DFT results

1T-titanium disulfide
functional: vdW-DF3-opt1
atomic volume: 18.4 Å³ per atom
experiment: volume = 19.14 Å³/atom (diffraction)